Formula & Space group & System & Method & Remark & Result & experimental value \\
\hline
CsH$_5$P$_2$O$_8$ & P-1, No. 2 & - & r²SCAN-L & - & calculated largest spacing between adjacent energy levels near the Fermi level 5.908 eV; calculated occupied-unoccupied gap 5.908 eV & - \\
Al$_2$In$_6$P$_5$As$_3$ & P1, No. 1 & point defect N$_\text{P}$ (site 3 of 5), 1 out of 10 & DD-RSH-CAM & - & calculated largest spacing between adjacent energy levels near the Fermi level 0.818 eV; calculated occupied-unoccupied gap 0.818 eV & - \\
RhPoBr & - & freestanding sheet & TM & - & calculated largest spacing between adjacent energy levels near the Fermi level 1.207 eV; calculated occupied-unoccupied gap 1.207 eV & - \\
WMo4S4Se6 & - & Sb substituting for Se (site 1 of 6) in a sheet, 1 in 12 & HSE06 & doubtful: a hybrid seldom loses a moment, so this one has probably kept a false state from its start & calculated largest spacing between adjacent energy levels near the Fermi level 1.731 eV; calculated occupied-unoccupied gap 0.000 eV; total spin magnetic moment of the cell 0.000 μ_B; largest local spin magnetic moment μ$_{spin}$ 0.000 μ_B & - \\
ilmenite-type SnZnO$_3$ & - & point defect W$_\text{Zn}$, 1 out of 8 & HSE06 & - & calculated largest spacing between adjacent energy levels near the Fermi level 2.084 eV; calculated occupied-unoccupied gap 1.158 eV; total spin magnetic moment of the cell 2 μ_B & undoped SnZnO3 (R-3): optical gap 3.7 eV (at an unstated temperature, by optical absorption) \\
SnGe$_2$Si$_7$ & Imm2, No. 44 & neutral point defect Si$_\text{Ge}$ (next to 2 Si and 2 Sn), 50 atoms/cell & r²SCAN50 & - & calculated largest spacing between adjacent energy levels near the Fermi level 2.850 eV; calculated occupied-unoccupied gap 2.850 eV & - \\
1T-HfSe$_2$ & - & point defect Sb$_\text{Hf}$, 1 out of 9 & HSE06+D3(BJ) & - & calculated largest spacing between adjacent energy levels near the Fermi level 1.031 eV; calculated occupied-unoccupied gap 0.000 eV & undoped HfSe2 (P-3m1): band gap 1.13 eV \\
KNaHgTe2 & I-4m2 & Rb substituting for K, 1 in 9 & HSE06 & - & calculated largest spacing between adjacent energy levels near the Fermi level 0.961 eV; calculated occupied-unoccupied gap 0.961 eV & - \\
NaPSe$_3$ & P-1, No. 2 & neutral point defect V$_\text{Se}$ (site 2 of 3), 30 atoms/cell & HSE06 & - & calculated largest spacing between adjacent energy levels near the Fermi level 1.861 eV; calculated occupied-unoccupied gap 1.861 eV & - \\
Ge2Bi2STe4 & R3m & - & HSE06 & - & calculated largest spacing between adjacent energy levels near the Fermi level 0.911 eV; calculated occupied-unoccupied gap 0.911 eV & - \\
MgZn3STe3 & Pm & I substituting for Te (next to 2 Mg and 2 Zn), 1 in 12 & HSE06 & doubtful: the k-mesh, or the interpolation on it, may be too coarse & calculated largest spacing between adjacent energy levels near the Fermi level 1.296 eV & - \\
Rb2PoBr6 & Fm-3m & Te substituting for Po, 1 in 4 & DD-RSH-CAM & - & calculated largest spacing between adjacent energy levels near the Fermi level 3.898 eV; calculated occupied-unoccupied gap 3.898 eV & - \\
Mg2C & Fm-3m & Pd substituting for Mg, 3.85% Pd & HSE06 & doubtful: this method may have relaxed the cell to another structure than the given one & calculated largest spacing between adjacent energy levels near the Fermi level 0.725 eV; calculated occupied-unoccupied gap 0.548 eV & - \\
Ga$_2$Ag$_2$STe$_3$ & C2, No. 5 & neutral point defect V$_\text{Ag}$, 32 atoms/cell & HSE06 & - & calculated largest spacing between adjacent energy levels near the Fermi level 1.484 eV; calculated occupied-unoccupied gap 0.000 eV & - \\
ZrY$_2$MgO$_6$ & P2$_1$/c, No. 14 & neutral point defect V$_\text{O}$ (site 2 of 3), 40 atoms/cell & HSE06 & - & calculated largest spacing between adjacent energy levels near the Fermi level 3.624 eV; calculated occupied-unoccupied gap 2.240 eV & - \\
CsAu3S2 & P-3m1 & - & HSE06 & - & calculated largest spacing between adjacent energy levels near the Fermi level 2.860 eV; calculated occupied-unoccupied gap 2.860 eV & - \\
UO$_2$F$_2$ & - & point defect H$_\text{F}$ in a sheet, 1 out of 14 & HSE06 & - & calculated largest spacing between adjacent energy levels near the Fermi level 4.580 eV; calculated occupied-unoccupied gap 4.580 eV & - \\
KNaPb2Br6 & R3 & neutral Na-on-Pb antisite (site 1 of 2), 30-atom cell & HSE06 & - & calculated largest spacing between adjacent energy levels near the Fermi level 3.571 eV; calculated occupied-unoccupied gap 0.000 eV & - \\
Al$_4$PAs$_3$ & P-4m2, No. 115 & point defect Ge$_\text{P}$, 1 out of 4 & LDA & - & calculated largest spacing between adjacent energy levels near the Fermi level 1.184 eV; calculated occupied-unoccupied gap 0.000 eV & - \\
Ca2MgSbBi & Cmc21 & neutral Ca-on-Mg antisite, 30-atom cell & HISS & - & calculated largest spacing between adjacent energy levels near the Fermi level 1.047 eV; calculated occupied-unoccupied gap 1.047 eV & - \\
Zn$_7$HgS$_8$ & Cm, No. 8 & neutral point defect V$_\text{S}$ (site 3 of 8), 32 atoms/cell & PBEsol & - & calculated largest spacing between adjacent energy levels near the Fermi level 1.423 eV; calculated occupied-unoccupied gap 1.423 eV & - \\
InLiSi$_2$O$_6$ & C2/c, No. 15 & point defect Ga$_\text{Si}$, 1 out of 8 & HSE06 & - & calculated largest spacing between adjacent energy levels near the Fermi level 4.216 eV; calculated occupied-unoccupied gap 0.940 eV; total spin magnetic moment of the cell 1 μ_B; largest local spin magnetic moment μ$_{spin}$ 0.676 μ_B & - \\
ZnHg$_2$Cd$_5$S$_8$ & P1, No. 1 & - & evGW0@r²SCAN & - & calculated largest spacing between adjacent energy levels near the Fermi level 1.548 eV; calculated occupied-unoccupied gap 1.548 eV & - \\
Zn$_2$CdMgSe$_4$ & Cm, No. 8 & point defect P$_\text{Se}$ (next to 1 Cd, 1 Mg and 2 Zn), 1 out of 16 & HSE06 & doubtful: a missing or small moment may come from starting with too little spin, or none & calculated largest spacing between adjacent energy levels near the Fermi level 2.140 eV; calculated occupied-unoccupied gap 0.000 eV & - \\
kesterite-type SnZnCu$_2$Se$_4$ & - & point defect Au$_\text{Sn}$, 1 out of 5 & HSE06 & - & calculated largest spacing between adjacent energy levels near the Fermi level 0.484 eV; calculated occupied-unoccupied gap 0.000 eV & undoped SnZnCu2Se4 (I-4): band gap 1.0 eV (direct) \\
TeO$_2$ & Ima2, No. 46 & - & HSE06 & - & calculated largest spacing between adjacent energy levels near the Fermi level 3.693 eV; calculated occupied-unoccupied gap 3.693 eV & TeO2 (α, P41212): optical gap 3.75 eV \\
Ga$_8$P$_3$As$_5$ & Cm, No. 8 & - & LDA & - & calculated largest spacing between adjacent energy levels near the Fermi level 0.759 eV; calculated occupied-unoccupied gap 0.759 eV & - \\
ZnBe$_3$S$_3$Se & R3m, No. 160 & point defect Sb$_\text{Se}$, 1 out of 4 & HSE06 & - & calculated largest spacing between adjacent energy levels near the Fermi level 0.710 eV; calculated occupied-unoccupied gap 0.000 eV & - \\
MoSeTe & - & freestanding sheet & HSEsol & - & calculated largest spacing between adjacent energy levels near the Fermi level 1.702 eV; calculated occupied-unoccupied gap 1.702 eV & - \\
AlInY$_2$N$_4$ & Pm, No. 6 & - & GW (G₀W₀@HSE06) & - & calculated largest spacing between adjacent energy levels near the Fermi level 2.018 eV; calculated occupied-unoccupied gap 2.018 eV & - \\
LaNbO4 & I41/a & As substituting for Nb, 12.5% As & HSE06 & - & calculated largest spacing between adjacent energy levels near the Fermi level 5.876 eV; calculated occupied-unoccupied gap 5.876 eV & undoped LaNbO4 (monoclinic fergusonite, C2/c): band gap 4.35 eV (powder, UV-vis diffuse reflectance) \\
InAlSe3 & - & sheet & HISS & - & calculated largest spacing between adjacent energy levels near the Fermi level 2.311 eV; calculated occupied-unoccupied gap 2.311 eV & - \\